Calculated properties

| compound | space group | system | experiment | method | result |
|---|---|---|---|---|---|
| skutterudite LaRu4P12 | - | (001)-plane biaxial strain: -1.5%, cell clamped out of plane | - | DFT (PBEsol) | mean nearest-neighbour distance 2.321 Å; smallest first-neighbour distance of phosphorus 2.255 Å; longest P–neighbour distance in the first coordination sphere 2.331 Å |
| 2H-copper scandium oxide | - | - | CuScO2 (phase not stated): optical gap = 3.3 eV | HSE03 | theoretical energy band gap 3.5 eV |
| MgBr2 | - | sheet | - | PBE+D3(BJ) | ionization potential (IP) 7.2 eV |
| Ag4PdNiSn2 | Pm, monoclinic | biaxially strained by +1% in the (001) plane | - | DFT (PBEsol) | V/N 17 A^3/atom |
| CuPt-ordered In0.5Ga0.5P | - | biaxially strained by -2.4% in the (10-10) plane | - | DFT (PBE) | c 19.45 Å; crystallographic density Dx 4.473 g/cm^3; mean nearest-neighbour distance 2.402 Å; smallest first-neighbour distance of gallium 2.342 Å; longest Ga–neighbour distance in the first coordination sphere 2.457 Å; ε⊥ (normal to the (10-10) plane) 1.645 % |
| B1 potassium fluoride | - | - | band gap = 10.8 eV | GW (G₀W₀@PBE) | theoretical energy band gap 10.3 eV |
| In4PO4Cl | C2/m, monoclinic | - | - | DFT (LDA) | formation energy per atom -1.2 eV per atom |
| LaIrGe3 | I4mm | - | band gap = 0 eV (a metal, no gap) | DFT (LDA) | theoretical energy band gap 0.0 eV |